{"compound": "tetragonal CaMgPb2P4", "space_group": "#82", "system": "1/1 superlattice", "method": "rSCAN", "atomic volume [Å³ per atom]": 28.6}
{"compound": "monoclinic ordered TlKSe0.5S0.5", "space_group": "#14", "system": "2/2 superlattice", "method": "PBEsol", "atomic volume [Å³ per atom]": 30.3}
{"compound": "tetragonal CrPt", "space_group": "#123", "method": "TM", "magnetization M [μ_B/atom]": 0.48}
{"compound": "SnMoO4", "space_group": "I41md", "method": "PBEsol", "formation energy per atom [eV/atom]": -1.79}
{"compound": "rock-salt KCl", "space_group": "Fm-3m", "method": "AM05", "atomic volume [Å³ per atom]": 32.0, "measured": "volume 31.08 Å³/atom (298 K, diffraction)"}
{"compound": "post-perovskite MgGeO3", "space_group": "Cmcm", "method": "LDA", "formation energy per atom [eV/atom]": -2.39, "measured": "MgGeO3 (phase not stated): formation enthalpy -1208.3 kJ/mol (298 K)"}
{"compound": "cubic Ca3MgC", "space_group": "#221", "method": "r2SCAN", "atomic volume [Å³ per atom]": 27.6}
{"compound": "orthorhombic Ta5V5Cu2", "space_group": "#51", "system": "2/2 superlattice", "method": "HSE06", "formation energy per atom [eV/atom]": 0.13}